A nanosheet of Ge₂S₅Se₃Sn₂ was studied in HSE03 (remark: doubtful), where its ionization energy equals 6.59 eV.
As measured, GeSe (orthorhombic (GeS-type, Pnma)) has an ionisation energy of 5.47 eV (photoemission). Within LDA, a nanosheet of alpha-germanium(II) selenide (1L) is found to have an ionization energy of 4.97 eV.
Within SCAN, a neutral Al monovacancy (VAl) in a sheet of magnesium aluminium hydride (MgAl₂H₈) (supercell size: 44 atoms) (remark: doubtful) is found to have an ionization energy of 6.58 eV.
Al₃As₅Ga₂(100) (space group Imm2) (8.1 Å thick film) was studied in TPSS, where its ionization energy equals 5.26 eV.
Within rev-vdW-DF2, a nanosheet of F₂H₄N₂Sn (space group C2/m) (1L) is found to have an ionization energy of 6.23 eV.
Within HSE06@PBE, a sheet of 1T-PtS2 (space group P-3m1) (4 layers) is found to have an ionization energy of 5.87 eV.
A nanosheet of Sb₂SnTe₄ (space group R3̄m) (1L) was studied in rSCAN, where its ionization energy equals 5.04 eV.
Within TPSS, a nanosheet of In₂SSe (space group R3m) (1L) (remark: doubtful) is found to have an ionization energy of 6.35 eV.
Cd₃Mg₂SeTe₄(010) (space group Cm) (9.2 Å thick film) was studied in PBE, where its ionization energy equals 5.60 eV.
Within HSE06, a nanosheet of 3R-MoSSe (2L) (remark: doubtful) is found to have an ionization energy of 4.82 eV.
Al₂NP(112̄0) (space group P3m1) (5.2 Å thick film) was studied in HSE06+D3(BJ), where its ionization energy equals 5.88 eV.
Within HSE06@PBE, HfO₄Sn(100) (space group Cmmm) (16.9 Å thick film) is found to have an ionization energy of 8.59 eV.
Within PBEsol, Pb₂Se₃Sn(100) (space group Immm) (4.3 Å thick film) is found to have an ionization energy of 4.76 eV.
Within PBEsol, a (112̄0) thin film of AlInN₂ (roughly 8 angstroms thick, using the ordered phase's crystallographic axes, outermost indium atoms replaced by gallium) is found to have an ionization energy of 5.65 eV.
Within optB86b-vdW, a nanosheet of SSeW (space group R3m) (1L) (remark: doubtful) is found to have an ionization energy of 5.22 eV.
Within LDA, CdSeSnTe(112̄0) (space group R3m) (4.3 Å thick film) is found to have an ionization energy of 5.26 eV.
Within PBE+D3(BJ), a nanosheet of Hf₂S₆Zr (space group P3̄1m) (1L) is found to have an ionization energy of 6.35 eV.
In the lab, the (110) surface of GaP (F-43m) shows an ionisation energy of 6.01 eV ((110) face). Within PBEsol, zinc-blende gallium monophosphide(110) (9.6 Å thick film) is found to have an ionization energy of 5.32 eV.
Within LDA, a nanosheet of BrIS₂Sb₂ (space group Pmn2₁) (1L) is found to have an ionization energy of 5.89 eV.
Within HSEsol, a (001) thin film of indium monoiodide (InI) (t ≈ 12 Å, outermost In atoms replaced with K) is found to have an ionization energy of 4.82 eV.
Within PBE+D3(BJ), a sheet of Sb4Se3Te3 (space group Pm) (2 layers) (remark: doubtful) is found to have an ionization energy of 5.18 eV.
The (110) surface of MgCdSe2 (space group I-42d) (4.2 Å film) was studied in PBE+D3(BJ), where its ionization energy equals 6.11 eV.
Within PBE, the (001) face of cadmium metastannate (CdSnO₃) (space group C2/m) (21.1 Å thick film) is found to have an ionization energy of 6.91 eV.
tetragonal yttrium oxide fluoride(100) (space group P4/nmm) (5.7 Å thick film) was studied in PBEsol, where its ionization energy equals 4.69 eV.